Calculated properties

Q: What does DFT (PBE) give for scheelite-type NaTcO4 [I41/a, tetragonal]?
A: The net magnetization is 0.0 μ_B/atom.

Q: What does DFT (PBEsol) give for MgNiH3 [Pm-3m, cubic]?
A: The formation enthalpy is -0.2 eV atom⁻¹.

Q: What does r2SCAN meta-GGA give for CdP4 [P21/c]?
A: The V/N is 21 Å^3/atom.
In experiments on it, the volume is 20.67 Å³/atom (diffraction).

Task: estimate the r2SCAN meta-GGA result for SrIr2GeSi [P4/nmm, tetragonal] (spin-paired calculation).
Answer: compression modulus 110 GPa

Q: What does r2SCAN+D4 give for RhTeI [C2/m]?
A: The formation enthalpy is -0.4 eV atom⁻¹.

Q: What does r2SCAN meta-GGA give for Li5Nd4LuSe2S8 [P1, triclinic]?
A: The density is 4.11 g/cc and the decomposition energy (negative if stable) is 38 meV/atom.

Task: estimate the r2SCAN+rVV10 result for Fe3Te [Pmmn, orthorhombic] (remark: the magnetic order is undecided).
Answer: maximum local magnetic moment 2.93 μ_B, spontaneous magnetization 1.40 T, absolute spin polarisation at the Fermi level 5 % and FM stabilisation energy against the most favourable competing order 2 meV per magnetic atom

Task: estimate the DFT (PBE) result for CsBrF6 [R-3m, rhombohedral].
Answer: net magnetization 0.0 μ_B/atom

Task: estimate the DFT (PBE) result for ScGaO3 [R-3, rhombohedral].
Answer: density 4.93 g/cc, decomposition energy (negative if stable) 58 meV/atom and atomization energy per atom 5.85 eV atom⁻¹

Q: What does r2SCAN+rVV10 give for PdTeBr6 [C2/c, monoclinic]?
A: The formation enthalpy is -0.3 eV atom⁻¹.

Q: What does DFT (PBE) give for LuRuSi [Pnma, orthorhombic]?
A: The formation enthalpy is -0.8 eV atom⁻¹.

Task: estimate the r2SCAN+rVV10 result for Li2Mn3Te4 [I-42m, tetragonal] (remark: the magnetic order is undecided).
Answer: maximum local magnetic moment 4.34 μ_B, spontaneous magnetization 0.23 T and FM stabilisation energy against the most favourable competing order -221 meV per magnetic atom

Task: estimate the r2SCAN meta-GGA result for LiFe2Ga [I4/mmm, tetragonal].
Answer: maximum local magnetic moment 2.72 μ_B, spontaneous magnetization 1.18 T, absolute spin polarisation at the Fermi level 35 % and FM stabilisation energy against the most favourable competing order 14.6 meV per magnetic atom

Task: estimate the r2SCAN meta-GGA result for Gd2ThO2S3 [I4mm, tetragonal].
Answer: compression modulus 95 GPa

Q: What does DD-r2SCANH with spin-orbit coupling give for CsPO3 [C2221, orthorhombic]?
A: The energy by which the lowest direct gap exceeds the band gap with the DD-r2SCANH functional is 0.19 eV.

Task: estimate the r2SCAN meta-GGA result for Gd2LuAlS6 [P21/c, monoclinic].
Answer: calculated smallest direct gap 2.31 eV

Q: What does HSE06 hybrid DFT give for NaLi5B2N4 [P-1, triclinic]?
A: The formation enthalpy is -0.8 eV atom⁻¹.

Task: estimate the r2SCAN meta-GGA result for Li2Ba4Bi3 [I4/mmm, tetragonal].
Answer: V/N 37 Å^3/atom

Q: What does r2SCAN+U give for Cr3TiV2O12 [P1, triclinic]?
A: The calculated smallest direct gap is 0.28 eV.

Q: What does r2SCAN+rVV10 give for CsRb2Tl2Br5 [Immm, orthorhombic]?
A: The formation enthalpy is -1.6 eV atom⁻¹.

Q: What does HSE06 hybrid DFT give for Ra2AcBiO6 [Fm-3m, cubic]?
A: The net magnetization is 0.0 μ_B/atom.

Q: What does HSE06 hybrid DFT give for Mg3N2 [Pn-3m, cubic]?
A: The net magnetization is 0.0 μ_B/atom.

Q: What does DFT (PBE) give for LuZrHgGa2 [P42/mnm, tetragonal]?
A: The formation enthalpy is -0.5 eV atom⁻¹.

Task: estimate the PBEsol+DMFT at 600 K with U = 5.9 eV result for MnTi2O4 [P41, tetragonal] (u: 5.9, double counting: following, kelvin: 600).
Answer: share of the density of states projected onto magnetic ions at the poorer gap edge in dynamical mean-field theory (0 if there is no gap or a wide band sets it) 0.0 %

Task: estimate the r2SCAN meta-GGA result for RuVAsO6 [P42nm].
Answer: density 6.04 g/cc, atomization energy per atom 5.13 eV atom⁻¹ and density of states at the Fermi level 0.053 per eV per atom

Task: estimate the r2SCAN+U result for Mn4O3F4 [Fdd2].
Answer: net magnetization 0.0 μ_B/atom

Q: What does DFT (PBE) give for UB [Cmcm, orthorhombic]?
A: The net magnetization is 0.0 μ_B/atom.

Task: estimate the HSE06 hybrid DFT result for PbF3 [R-3].
Answer: calculated electronic band gap 4.9 eV

Task: estimate the r2SCAN meta-GGA result for FePtSb [F-43m, cubic].
Answer: V/N 19 Å^3/atom

Task: estimate the r2SCAN meta-GGA result for ThNiAl [P-62m, hexagonal].
Answer: compression modulus 109 GPa

Task: estimate the r2SCAN+U result for BaVO2 [P4/mmm, tetragonal].
Answer: maximum local magnetic moment 1.78 μ_B, spontaneous magnetization 0.00 T and FM stabilisation energy against the most favourable competing order -233 meV per magnetic atom

Task: estimate the r2SCAN meta-GGA result for WOsPt [P21/m, monoclinic].
Answer: formation enthalpy -0.2 eV atom⁻¹